Calculated properties

We ran r2SCAN+rVV10 on OsGe2 (space group C2/m) and found that its average volume per atom is 15.6 Å^3/atom.
When GdCo$_{2}$Ge$_{2}$ (space group I4/mmm) is calculated with DFT (r2SCAN), the average volume per atom is 15.7 Å^3/atom.
When MnGeTe$_{2}$ (space group P4/mmm) is calculated with r2SCAN+rVV10, the average volume per atom is 25.2 Å^3/atom.
We ran rev-vdW-DF2 on TaSeS (space group P3m1) and found that its average volume per atom is 20.7 Å^3/atom.
When BaLa$_{2}$Cu$_{2}$O$_{6}$ (space group I4/mmm) is calculated with DFT (r2SCAN), the average volume per atom is 14.0 Å^3/atom.
We ran vdW-DF3-opt2 on NaAs$_{4}$O$_{6}$Br (space group R3m) and found that its average volume per atom is 17.7 Å^3/atom. Experiment gives NaAs4O6Br (Pnma) a volume of 16.65 Å³/atom (diffraction).
When ZnNiF$_{6}$ (space group P2$_{1}$/c) is calculated with r2SCAN+rVV10, the average volume per atom is 11.1 Å^3/atom.
When Hf$_{2}$PbB (space group P6$_{3}$/mmc) is calculated with DFT (r2SCAN), the average volume per atom is 19.2 Å^3/atom.
We ran DFT (r2SCAN) on beta-aluminum trihydride and found that its average volume per atom is 11.4 Å^3/atom. In the lab, AlH3 (Pnnm) shows a volume of 9.52 Å³/atom (293 K, diffraction).
We ran DFT (r2SCAN) on europium disilicide (space group P6/mmm) and found that its average volume per atom is 20.4 Å^3/atom. In the lab, it shows a volume of 21.24 Å³/atom (diffraction).
When HgS$_{2}$O$_{7}$ (space group P2$_{1}$/c) is calculated with HSE06+D3, the average volume per atom is 13.5 Å^3/atom.
We ran r2SCAN+rVV10 on Ta2O3F4 (space group Cmcm) and found that its average volume per atom is 13.5 Å^3/atom.
When LaPt$_{3}$S$_{4}$ (space group Pm$\bar{3}$n) is calculated with DFT (r2SCAN), the average volume per atom is 19.1 Å^3/atom.
When Co$_{2}$TaSn (space group Fm$\bar{3}$m) is calculated with DFT (r2SCAN), the average volume per atom is 14.5 Å^3/atom.
When calcium ferrate(IV) (space group Imma) is calculated with r2SCAN+U, the average volume per atom is 10.7 Å^3/atom.
When Tl$_{2}$AlSe$_{2}$Br (space group I$\bar{4}$m2) is calculated with HSE06+D3, the average volume per atom is 26.5 Å^3/atom.